Calculations on AsBGa3N3 in Cm (under an applied pressure of 9 GPa) with WC yield a DOS within ~0.2 eV of EF of 0.107 states/eV per atom. Calculations on Sc2HfNiCu2Al3 in Amm2 (+3.6% biaxial strain in the (001) plane, other dimensions held) with DFT-r2SCAN yield a DOS within ~0.2 eV of EF of 0.599 states/eV per atom, an energy difference ΔE with respect to the unstrained lattice of 32.20 meV atom⁻¹ and an average of the two in-plane principal stresses (tension taken as positive) of 8.218 GPa. Calculations on Ga2LaMgNi2 in P-3m1 with vdW-DF-C09 yield a formation energy of -0.5 eV per atom. With DFT-r2SCAN, we obtain for C4MgN8Sn3 in R-3m a volume of 15 A^3/atom. Calculations on LuHfTi2N4 in P2/m with PET-OMat-S (machine-learned potential) yield an arithmetic mean of the Voigt and Reuss shear moduli of 154.3 GPa, an E_Hill of 379.1 GPa, a polycrystalline Poisson's ratio ν (Hill average) of 0.228, an isotropic aggregate VP of 6.779 km s⁻¹, a speed of sound (shear waves, polycrystal) of 4.022 km s⁻¹ and a θD from elastic constants of 596.4 K. Calculations on ordered Si2.5Ge0.5C2 in Imm2 with LDA+SOC yield a DOS within ~0.2 eV of EF of 0.086 states/eV per atom. With MS2, we obtain for γ-molybdenum monocarbide in P-6m2 a volume of 10 A^3/atom. With DFT-r2SCAN, we obtain for a 2D slab of indium(II) selenide an average two-dimensional elastic modulus E2D of 53.43 N/m. Calculations on As3In7NP3 in R3m with SevenNet-0 (machine-learned potential) yield an arithmetic mean of the Voigt and Reuss shear moduli of 18.68 GPa, an E_Hill of 49.97 GPa, a single-crystal elastic constant C11 of 82.23 GPa, a single-crystal elastic constant C12 of 41.22 GPa, a single-crystal elastic constant C13 of 31.23 GPa and a single-crystal elastic constant C33 of 88.74 GPa. Calculations on Heusler Co2GaMn with LAK yield a total magnetic moment per atom of 1.3 μB per atom. In experiments on Co2GaMn (Fm-3m), the saturation moment per atom is 1.012 μB (L21 full Heusler (Cu2MnAl type), magnetometry). Calculations on Al6FeGa2 in P-62m with SCAN yield a total magnetic moment per atom of 0.1 μB per atom. Calculations on CuF6Pt in P-1 with HISS yield a maximum local spin moment of 0.882 μB. Calculations on Li3CrO8 in I-42m with vdW-DF2 yield a total magnetic moment per atom of 0.1 μB per atom. Calculations on PtS6Te2 in C2/m (under uniaxial strain of +0.75% in the [010] direction) with HSE06+D3 yield a maximum first-shell bond length around platinum of 2.376 Å and a mean transverse normal strain of -0.256 %. With rVV10, we obtain for Fe3SnTe2 in P6_3/mmc a bulk modulus B of 50 GPa. With DFT-r2SCAN, we obtain for AlB2-type niobium diboride (shear strain of +3% between the [11-20] and [0001] directions) a nearest-neighbor distance averaged over all atoms of 1.998 Å, a shortest B–X distance (X in the first shell) of 1.792 Å and a maximum first-shell bond length around boron of 1.792 Å. Calculations on Y3ZnGa2 in P4/mmm with DFT-PBEsol yield a theoretical VBM–CBM gap of 0.0 eV. With DFT (LDA), we obtain for Br2H2Sn in C2/c a theoretical minimum direct band gap of 3.253 eV. Calculations on Si3C2Ge in C222 with DFT (LDA) yield a theoretical VBM–CBM gap of 0.0 eV. With SevenNet-l3i5 (machine-learned potential), we obtain for AsCl4Rb in C2 (remark: doubtful: it relaxed to a cell whose proportions differ from the given one's by over 8%; without LO-TO splitting) a highest-frequency Γ mode without LO–TO splitting of 363 cm⁻¹. With mBJ, we obtain for magnesium carbodiimide in R-3m ((11-20) biaxial strain, ε∥ = -1.5%, ε⊥ = 0) a theoretical VBM–CBM gap of 5.2 eV. Calculations on Co6GaAl5 in Cmmm (+1% biaxial strain in the (001) plane) with DFT-PBEsol yield a volume of 11 A^3/atom. With SOGGA, we obtain for Ag3Cd in C2/m a volume of 17 A^3/atom. With DFT-HSE06, we obtain for Au4Ga3Bi3 in P3m1 (+1% biaxial strain in the (0001) plane, other dimensions held) a DOS within ~0.2 eV of EF of 0.346 states/eV per atom, an energy difference ΔE with respect to the unstrained lattice of 2.373 meV atom⁻¹ and an average of the two in-plane principal stresses (tension taken as positive) of 1.565 GPa.